Simulation summary

- GaAlN2 (space group Cm), +2% biaxial strain in the (010) plane: HSE06@PBE calculated band gap 3.7 eV
- trigonal LaLuO2S (space group P3m1), +1.5% equibiaxial strain in (0001), other strain components zero: PBE0@PBE calculated band gap 4.7 eV
- cubic BaTiO3 (space group Pm-3m), +2.4% biaxial strain in the (001) plane: B3LYP calculated band gap 3.2 eV [measured: unstrained BaTiO3 (Pm-3m): band gap 3.41 eV (thermal gap from high-temperature equilibrium conductivity (above 600 C), conductivity minimum vs PO2)]
- ZrTiO4 (space group P21): HSE06 calculated band gap 4.1 eV [measured: ZrTiO4 (alloy, Pbcn): band gap 3.65 eV (diffuse reflectance at room temperature)]
- monoclinic Hf5C2N3 (space group C2/m), -3% biaxial strain parallel to (001): GGA-PBE calculated band gap 0.0 eV
- tetragonal MgTaNbO6 (space group P-421m): r²SCAN calculated band gap 2.8 eV
- SnN (space group Fm-3m): r²SCAN calculated band gap 0.0 eV
- ilmenite-type MgSnO3 (space group R-3): GW (G₀W₀@PBEsol) calculated band gap 4.6 eV [measured: MgSnO3 (phase not stated): optical gap 3.38 eV (film, direct allowed, spray-deposited from 1:1 Mg:Sn solution, annealed at 500 C, Tauc plot)]
- tetragonal ordered Hf0.5Ti0.5O2 (space group I-4m2), under 2.5 GPa pressure: HSE06 calculated band gap 3.8 eV [measured: Hf0.5Ti0.5O2 (orthorhombic, Pbcn): optical gap 3.42 eV (film, annealed, indirect allowed transition, XPS Hf:Ti 0.38:0.62, optical absorption)]
- monoclinic Sc2GeTiO7 (space group Cm): HSEsol calculated band gap 5.9 eV
- InGa3O6 (space group Cm), -3% uniaxial strain along [100]: HSE06@PBE calculated band gap 3.3 eV [measured: (In0.25Ga0.75)2O3 (alloy): band gap 4.55 eV (film)]
- BaSrHf2O6 (space group P4/mmm), -2% uniaxial strain along [010]: HSE06 calculated band gap 5.1 eV
- monoclinic Ge2GaSbTe5 (space group Cm): HSE06 calculated band gap 0.4 eV
- monoclinic Pb3Se2Te (space group C2/c), -2.4% equibiaxial strain in (100), other strain components zero: GGA-PBEsol calculated band gap 0.3 eV
- CsAu2I3 (space group Cmcm): GGA-PBE calculated band gap 1.5 eV
- rhombohedral PbSnSSe (space group R3m), -1.6% biaxial strain parallel to (0001): r2SCANh calculated band gap 0.0 eV